Simulation summary

1. LiPt7 in Fm-3m, -0.8% uniaxial strain along [110]: GFN1-xTB (tight binding) volume 15.6 Å³ per atom; vs measured: unstrained LiPt7 (Fm-3m): volume = 14.41 Å³/atom (diffraction)
2. orthorhombic lead zirconate in Amm2, (010) biaxial strain, ε = -1.6%: HSE06@PBE computed smallest direct gap 3.997 eV
3. cubic perovskite lanthanum cobaltite: PW91 magnetic moment 0.27 μB per atom; vs measured: LaCoO3 (phase not stated): saturation moment per atom = 0.12 μB (10 K, tensile-strained epitaxial film on LSAT(110), magnetization curve)
4. SnPtS4 in P2/m: HSE06 computed band gap 1.35 eV
5. trigonal Ga₄Se₃S in P3m1, +2% [11̄00] uniaxial strain, lateral dimensions fixed: PBE+D3(BJ) mean distance to the nearest neighbour 2.450 Å, shortest distance from Ga to its first shell of neighbours 2.400 Å, longest distance from Ga to its first shell of neighbours 2.490 Å
6. Ti8Si5Ge3 in Cm, at 8 GPa: MACE-MPA-0 (machine-learned potential) volume 14.5 Å³ per atom
7. HfZr2N3 in P-3m1, +0.75% uniaxial strain along [0001]: PBE lattice constant a 3.226 Å, lattice constant c 8.001 Å, density 9.278 g/cm³, mean distance to the nearest neighbour 2.273 Å, shortest distance from Zr to its first shell of neighbours 2.288 Å, longest distance from Zr to its first shell of neighbours 2.327 Å
8. monoclinic Mo₄SeTe₇ in Pm, uniaxial strain ε = -0.5% along [100]: PBE+D3(BJ) density of states within about 0.4 eV of the Fermi level 0.363 states/eV per atom, energy relative to the unstrained cell 0.280 meV/atom, uniaxial stress, positive in tension -0.627 GPa
9. BN, sheet: rSCAN (remark: without LO-TO splitting) highest zone-center phonon 1379 cm⁻¹
10. hexagonal tin dioxide in P6₂22: MACE-MPA-0 (machine-learned potential) energy relative to the rutile structure 388.3 meV/atom
11. B1 magnesium oxide, +3% biaxial strain in (111), no Poisson relaxation: HSE06@PBE computed band gap 5.77 eV; vs measured: unstrained MgO (rock-salt, Fm-3m): band gap = 8.0 eV (approximate value)
12. monoclinic InGa₃Al₂As₆ in Cm: MACE-MPA-0 (machine-learned potential) volume 24.5 Å³ per atom
13. tetragonal In₂GaAlN₄ in I4̄: PBE+D3 volume 13.3 Å³ per atom
14. tetragonal MoTiN₂ in P4/mmm: PBEsol volume 9.6 Å³ per atom
15. pyrochlore Gd₂Mo₂O₇, uniaxial strain ε = +1% along [001]: PBEsol density of states within about 0.4 eV of the Fermi level 0.491 states/eV per atom, spin polarisation near the Fermi level 16.17 %, largest spin moment on one atom 6.796 μB, energy relative to the unstrained cell 0.771 meV/atom, uniaxial stress, positive in tension 2.269 GPa; vs measured: unstrained Gd2Mo2O7 (Fd-3m): ordered moment = 5.7 μB (for Gd, 1.7 K, neutron powder diffraction)
16. InGa2AlO6 in Cm: PBEsol lowest optical phonon at the zone centre (negative if imaginary) 98.76 cm⁻¹
17. monoclinic GeSi₂N₄ in Cc, (001) biaxial strain, ε = -2%: PBE volume 10.1 Å³ per atom
18. trigonal Mo₂SSe₃ in P3m1, uniaxial strain ε = +1.2% along [0001]: PBE+D3(BJ) electron effective mass 0.66 electron masses
19. WMoSe₄, two-dimensional structure, biaxial strain ε∥ = +2.4%: GFN1-xTB (tight binding) computed band gap 1.33 eV
20. rhombohedral cesium germanium chloride, (0001) biaxial strain, ε = +1.5%: PBE (remark: doubtful) mean electronic relative permittivity 3.581, long-wavelength refractive index (mean over directions) 1.892
21. tetragonal Ga₃Ge₂ in P4/mbm, using the Hf₃Ge₂ cell parameters: PBEsol (remark: doubtful) density of states within about 0.2 eV of the Fermi level 0.483 states/eV per atom
22. Zr₂S₂SeTe, two-dimensional structure, biaxial strain ε∥ = +1.5%: r2SCAN+SOC (remark: doubtful) ionization energy 5.34 eV
23. LiAlO2 in P41212, +0.8% biaxial strain in the (001) plane: PBEsol lowest optical phonon at the zone centre (negative if imaginary) 122.6 cm⁻¹, mean electronic relative permittivity 2.775, long-wavelength refractive index (mean over directions) 1.666, birefringence (extraordinary less ordinary index) -0.022; vs measured: unstrained LiAlO2 (γ, P41212): refractive index = 1.6197 (single crystal, at 633 nm, in the basal plane)
24. BaS in P63/mmc, +0.8% uniaxial strain along [1-100]: PET-OMat-S (machine-learned potential) (remark: without LO-TO splitting) highest zone-center phonon 225 cm⁻¹; vs measured: unstrained BaS (Fm-3m): highest zone-centre phonon = 150 cm⁻¹ (infrared reflection TO mode)